DFT results

## Cs2Cd2PBi in P4mm
HSE12 results
theoretical band gap: 0.6 eV

## Ni₂KS₂ in I4/mmm, tetragonal
DFT-PBEsol results
C33: 60.31 GPa
C44: 24.62 GPa
Hill-averaged Poisson ratio: 0.276
polycrystalline P-wave velocity: 4.520 km s⁻¹
polycrystalline transverse sound velocity: 2.515 km s⁻¹
θ_D from elastic constants: 323.3 K

## trigonal Ge₂Sb₂Te₅, +3% shear strain between [1-100] and [0001]
r2SCAN+rVV10 results
remark: doubtful: the k-mesh, or the interpolation on it, may be too coarse
density of electronic states g(E) within roughly 0.2 eV on either side of the Fermi level: 0.101 states/eV per atom

## AgCsBr₂ in P4/nmm, tetragonal
DFT-HSE06 results
heat of formation: -1.3 eV per atom

## Ni3Si in Pm-3m
DFT-PBEsol results
V/N: 10 Å³/atom

## ScLaSrO₄ in I4mm, tetragonal
DFT-HSE06 results
remark: doubtful: it includes the strain energy of another functional's geometry
heat of formation: -3.4 eV per atom

## Ag2GeSiTe4 in Aem2
MACE-MPA-0 (machine-learned potential) results
V/N: 33 Å³/atom

## CuCs₂AsCl₆ in Fm3̄m, cubic
GAM results
heat of formation: -1.2 eV per atom

## RuCrTi₂ in Fm3̄m, cubic
DFT-PBEsol results
heat of formation: -0.3 eV per atom

## anticotunnite Li₂O, at 8 GPa
DFT-HSE06 results
remark: doubtful: two programs disagree under PBEsol
average electron effective mass: 0.87 m_e

## Co₄FeMn₃ in Pmmm, orthorhombic
MEAM (force field) results
bulk modulus B: 186 GPa

## TiIn₂S₃ in P2₁/m, monoclinic
rev-vdW-DF2 results
heat of formation: -0.9 eV per atom

## Ga₃Ta₂ in P1̄, triclinic
PET-MAD-S 1.6 (machine-learned potential) results
bulk modulus B: 130 GPa

## IrU in P2₁/c, monoclinic, +1.5% uniaxial strain along [010]
DFT-PBEsol results
lattice parameter a: 5.563 Å
b-axis length: 10.40 Å
c: 5.505 Å
D_calc: 18.21 g/cc
average nearest-neighbor distance: 2.736 Å
minimum distance from U to its nearest neighbors: 2.720 Å
measured: IrU (P21/c): b = 10.59 Å (on the paper's own axes)

## AlInTe₂ in R3̄m, rhombohedral
PET-OMAD-S (machine-learned potential) results
heat of formation: -0.3 eV per atom

## Al₂Pt₅Mg in I4/mmm, tetragonal
EAM (force field) results
remark: doubtful: it relaxed to a cell whose proportions differ from the given one's by over 8%
C44: 67.69 GPa
Hill-averaged Poisson ratio: 0.383
polycrystalline P-wave velocity: 4.458 km s⁻¹
polycrystalline transverse sound velocity: 1.944 km s⁻¹
θ_D from elastic constants: 263.1 K